Simulation summary

compound; space group; case; theory; remark; result; lab value
tetragonal Hf1 N1 Nb1; #129; -; GGA-PBEsol; -; "density of states within about 0.2 eV of the Fermi level 0.482 states/eV per atom; shear modulus (Hill average) 112.3 GPa; Young's modulus (Hill average) 288.7 GPa; elastic constant C11 341.0 GPa; elastic constant C12 166.8 GPa; elastic constant C13 146.5 GPa"; -
tetragonal Cd1 H6 Sr2; #139; -; r²SCAN; doubtful; hole mass (harmonic mean over directions) 0.316 m_e; -
beta-acetonitrile (C2H3N); -; under an applied pressure of 6 GPa; HSE06+D3; -; "lattice constant a 5.370 Å; lattice constant b 4.819 Å; lattice constant c 7.109 Å; density 1.482 g/cm³; mean distance to the nearest neighbour 1.109 Å; shortest distance from N to its first shell of neighbours 1.153 Å"; C2H3N (Cmc21): a = 6.187, b = 5.282, c = 7.887 Å (206 K, diffraction, on the paper's own axes)
rhombohedral Ag2 Mn2 Ni1 O6; #146; under an applied pressure of 2 GPa; r²SCAN; -; largest spin moment on one atom 2.840 μB; -
monoclinic C2H9N4O4P; #9; under an applied pressure of 1 GPa; HSE06+D3; -; mean electron mass 2.89 m_e; -
VCu7; Fm-3m; -; r²SCAN+rVV10; -; volume 11.9 Å³/atom; -
hexagonal C2 Hf4 In1 Sb1; #187; under an applied pressure of 2.5 GPa; TPSS; doubtful: the average over energy may be far from the value at the Fermi level itself, and can even change the other way; density of states within about 0.2 eV of the Fermi level 0.330 states/eV per atom; -
tetragonal Ga1 K1 Te2; #122; cell parameters taken from AgGaTe2; MN15; -; computed band gap 4.08 eV; -
orthorhombic ordered NbSn1.5Ge0.5; #43; +1.2% [001] uniaxial strain; HSE; -; computed band gap 0.00 eV; -
tetragonal Cu2 Ga5 Ti1; #139; -; GGA-PBEsol; -; density of states within about 0.2 eV of the Fermi level 0.292 states/eV per atom; -
tetragonal ordered Cd0.25Zn0.75O; #115; under biaxial strain of -2.25% in the (001) plane, other dimensions fixed; PBE0; -; "onset of strong absorption (10 per μm) 2.718 eV; reflectance at 589 nm 12.45 %; refractive index at 589 nm 2.090; extinction coefficient at 589 nm 0.000; refractive index at 193 nm 1.842; extinction coefficient at 193 nm 0.371"; -
rhombohedral Au1 Cu2 Fe1; #166; -; EAM (force field); -; "elastic constant C44 32.12 GPa; Poisson's ratio (Hill average) 0.391; longitudinal speed of sound in a polycrystal 3.793 km/s; transverse speed of sound in a polycrystal 1.605 km/s; elastic Debye temperature 227.0 K"; -